Within HSE06, CaO4H4(O2) in C2/m is found to have a calculated least direct gap of 5.41 eV.

Within HSE06, SnSi2Br4 in P-3m1 is found to have a calculated least direct gap of 1.94 eV.

Within HSE06, SrCaSi2N4 in I-4 is found to have a calculated least direct gap of 5.21 eV.

Ba3Nd2O6 in R-3 was studied in r²SCAN (remark: 4f levels left out), where its calculated least direct gap equals 2.87 eV.

Within HSE06, La2ThO4Cl2 in I4/mmm is found to have a calculated least direct gap of 5.94 eV.

Within HSE06, CaCdS2 in F-43m is found to have a calculated least direct gap of 2.84 eV.

Within HSE06+D3, Na2Mg(SO3)2·2H2O in P-1 is found to have a calculated least direct gap of 6.64 eV, a density of 2.36 g/cm³ and an energy above competing phases of 63 meV/atom.

Within HSE06, Cs3SbBr6 in Fm-3m is found to have a calculated least direct gap of 3.57 eV.

Within HSE06, Rb2LiScF6 in P63mc is found to have a calculated least direct gap of 9.40 eV.

Sr3Nb2O8 in R-3m was studied in HSE06, where its calculated least direct gap equals 5.86 eV.

Within r²SCAN+U, Cs3Na2Ni2F12 in Cm is found to have a calculated least direct gap of 0.92 eV.

CsMn4N3 in P4/mmm was studied in r²SCAN, where its calculated least direct gap equals 0.84 eV.

RaMg2As2 in P-3m1 was studied in HSE06, where its calculated least direct gap equals 1.79 eV.

lutetium oxide fluoride in R-3m was studied in HSE06, where its calculated least direct gap equals 6.51 eV.

BeP2O5F2 in Pbcm was studied in HSE06, where its calculated least direct gap equals 7.74 eV.

Experiment gives CoO(OH) (R-3m) a density of 4.6 g/cm³. cobalt(III) oxyhydroxide in Pmn2_1 was studied in PBE0, where its calculated least direct gap equals 4.46 eV and its density equals 5.63 g/cm³.

Within r²SCAN+U, LiMn2F5 in I4_1/amd is found to have a calculated least direct gap of 3.79 eV.

Within HSE06, Tl5AuI4 in P4/m is found to have a calculated least direct gap of 1.59 eV.

K3HoO3 in C2/m was studied in HSE06 (remark: 4f levels left out), where its calculated least direct gap equals 3.68 eV.

Within r²SCAN+rVV10, RbAgSe in P63/mmc is found to have a calculated least direct gap of 0.58 eV.

Experimentally, Li2ZrO3 (C2/c) has a smallest direct gap of 5.5 eV (powder, UV-vis diffuse reflectance) and a density of 4150 kg/m³ (298 K, theoretical density). Within HSE06, monoclinic lithium metazirconate in C2/c is found to have a calculated least direct gap of 5.60 eV, a density of 4.19 g/cm³ and an energy above competing phases of 9 meV/atom.

CsCoI3 in Pm-3m was studied in r²SCAN+U, where its calculated least direct gap equals 1.22 eV.

potassium chromite in R-3m was studied in HSE06, where its calculated least direct gap equals 4.97 eV.

Bi2ThO4Se in P4/mmm was studied in HSE06, where its calculated least direct gap equals 1.55 eV.